Computed values

LDA run on Pd2InMg in Fm-3m finished: enthalpy of formation = -0.70 eV per atom
TPSS run on B2Al4AsSb5 in No. 156, [0001], [1-100] shear strain component = +4.5% finished: E(ε) − E(0) = 4.859 meV atom⁻¹, shear stress τ = 1.360 GPa
MACE-MPA-0 (machine-learned potential) run on Cu2SrSiSe4 in No. 121 finished: incompressibility = 45 GPa
HSE06 run on AuGa in Pnma (remark: doubtful: it relaxed to a cell whose proportions differ from the given one's by over 8%) finished: density of states within about 0.2 eV of the Fermi energy = 0.233 states/eV per atom
r2SCAN+rVV10 run on ordered Mg0.75Zn0.25S in No. 121 finished: average volume per atom = 21.7 A^3/atom
GGA-PBEsol run on MgCd4Se2Te3 in R3m finished: average volume per atom = 31.5 A^3/atom
GGA-PBEsol run on Nb2MgO6 in No. 14 finished: average volume per atom = 11.9 A^3/atom; vs experimental value: Nb2MgO6 (Pbcn): volume = 11.31 Å³/atom (diffraction)
GGA-PBEsol run on SnPb2MgSe4 in No. 12, under 1 GPa (remark: without LO-TO splitting) finished: highest Γ-point phonon frequency = 205 cm^-1
GGA-PBEsol run on Pd5Mn in No. 189 (remark: not the ground state) finished: magnetization M = 0.83 Bohr magnetons per atom
r2SCAN+D3(BJ) run on Nb2TiSnS8 in P-1, +3% uniaxial strain along [001], other dimensions held finished: density of states within about 0.4 eV of the Fermi energy = 0.412 states/eV per atom, E(ε) − E(0) = 7.237 meV atom⁻¹, σ (uniaxial, tension positive) = 3.652 GPa
SevenNet-0 (machine-learned potential) run on Ag6TeO6 in No. 148 (remark: doubtful: it relaxed to a cell whose proportions differ from the given one's by over 8%) finished: average volume per atom = 15.5 A^3/atom
r²SCAN run on NaAlS2 in I-4m2 finished: theoretical density = 2.346 g/cm3, mean nearest-neighbour distance = 2.469 Å, cell parameter a = 3.568 Å, unit-cell edge length c = 12.69 Å, average Na-site bond length (16 nearest neighbors) = 3.345 Å
LDA run on ordered Hg0.25Cd0.75S in No. 115 finished: average volume per atom = 24.5 A^3/atom
r²SCAN run on CdSe in No. 11, under 1.5 GPa finished: average volume per atom = 27.6 A^3/atom; vs experimental value: CdSe (P63mc) at ambient pressure: volume = 28.05 Å³/atom (diffraction)
GGA-PBEsol run on GaAgZr in No. 12 finished: average volume per atom = 17.9 A^3/atom
GGA-PBEsol run on full-Heusler SnNi2Hf in No. 225 finished: EPC constant λ = 0.530, electron MFP at 300 K = 3.901 nm
GGA-PBEsol run on CaGeIn4O8 in R3m finished: average volume per atom = 13.8 A^3/atom
HSE06 run on RuZnAs in No. 129 finished: stiffness matrix element C33 = 265.5 GPa, stiffness matrix element C44 = 48.91 GPa, ν (Hill average) = 0.289, polycrystalline longitudinal sound velocity = 5.336 km/s, shear sound speed (polycrystalline) = 2.908 km/s, ΘD (elastic) = 384.9 K
CAM-B3LYP run on Cs2SrZnBr6 in Fm-3m (remark: without LO-TO splitting) finished: highest Γ-point phonon frequency = 176 cm^-1
r²SCAN run on IrLa2Te in No. 166 finished: enthalpy of formation = -1.35 eV per atom
GGA-PBEsol run on SnFeLa2 in No. 160 (remark: not the ground state) finished: density of states within about 0.2 eV of the Fermi energy = 1.192 states/eV per atom, mean Fermi velocity ⟨vF⟩ = 1.721 10⁵ m/s, DOS spin polarization near EF = -28.34 %, largest local magnetic moment (spin contribution) = 1.508 μB
HISS run on SnSi4Ge2C3 in No. 8 finished: average volume per atom = 14.8 A^3/atom
r²SCAN run on CuNb5 in No. 123 finished: e-ph resistivity at 300 K (I ∥ ab) = 23.35 μΩ-cm, c-axis resistivity due to electron-phonon scattering at 300 K = 44.73 μΩ-cm, EPC constant λ = 0.969, electron MFP at 300 K = 3.061 nm
WC run on Sb3Se2 in No. 166, -3.6% equibiaxial strain in (0001) finished: density of states within about 0.2 eV of the Fermi energy = 0.577 states/eV per atom